Calculated properties

* Ru8Cu in I4/mmm: DFT-r2SCAN (remark: doubtful: it includes the strain energy of another functional's geometry) E_form 0.15 eV/atom
* In3Ga5As8 in R3m: DFT-r2SCAN a 4.124 Å, cell parameter along the c axis 81.11 Å, D_calc 5.389 g cm⁻³, mean nearest-neighbour (NN) spacing 2.492 Å, shortest Ga–neighbor distance in the first coordination shell 2.445 Å, maximum first-shell bond length around gallium 2.505 Å
* In2Al3As3Sb2 in Imm2: r²SCAN+D3(BJ) directionally averaged hole effective mass (harmonic mean) 0.175 m₀
* Ti2AuAg in Pmm2: MACE-MPA-0 (machine-learned potential) θD from elastic constants 244.8 K
* HfVCoSi2 in I-4m2, on the lattice of HfZrCoSi2: DFT (LDA) magnetization M 0.50 μB per atom
* CaPdCuGa2 in I-4m2, at 10 GPa: DFT-r2SCAN a 3.991 Å, cell parameter along the c axis 10.39 Å, D_calc 7.015 g cm⁻³, mean nearest-neighbour (NN) spacing 2.554 Å, shortest Pd–neighbor distance in the first coordination shell 2.424 Å, maximum first-shell bond length around palladium 2.424 Å
* Pb4Sn2S3Se3 in Cm: r²SCANh+SOC (remark: doubtful) calculated minimum direct band gap 0.624 eV
* MnRh in Pm-3m, spins 120° spiral: DFT-PBEsol magnetization M 0.00 μB per atom
* HgAl4Sb4Te in R3m: DFT-PBEsol directionally averaged hole effective mass (harmonic mean) 0.158 m₀
* LiH4PCO3 in P2_1/c, -1.2% uniaxial strain along [010]: HSE06+D3(BJ) average electron effective mass 0.62 m₀
* HfTi4MoSi4 in P4/m, +1.2% uniaxial strain along [110]: OFR2 density of states N(E) averaged over approximately EF ± 0.2 eV 0.467 states/eV per atom
* C10H16N4O4 in P2_1/c, at 3 GPa: rev-vdW-DF2 volume 8.3 A^3/atom [experiment: C10H16N4O4 (P21/c) at ambient pressure: volume = 9.47 Å³/atom (100 K, diffraction)]
* SiSb2Te4 in R3m, R3m order with 30% unlike pairs: rev-vdW-DF2 energy measured from that of the R-3m ordering with an unlike-pair fraction of 40% 2.612 meV/atom
* Hf3ZrS5Se3 in P3m1: HSE03 calculated minimum direct band gap 1.564 eV
* ScHfTaO6 in P-31c: DFT-HSE06 volume 12.0 A^3/atom
* C26H12S8 in P-1: rVV10 (remark: doubtful) average electron effective mass 2.77 m₀